First-principles data

compound & space group & experiment & method & volume [Å³/atom] \\
\hline
KScSnS$_3$ & No. 11 & - & r2SCAN+rVV10 & 24.3 \\
Mg$_8$GaTe$_6$Se$_3$ & No. 1 & - & HSEsol & 30.3 \\
PaAl$_3$ & No. 221 & - & r²SCAN & 19.7 \\
NbCl$_5$ & No. 12 & volume = 26.88 Å³/atom (diffraction) & r2SCAN+rVV10 & 26.0 \\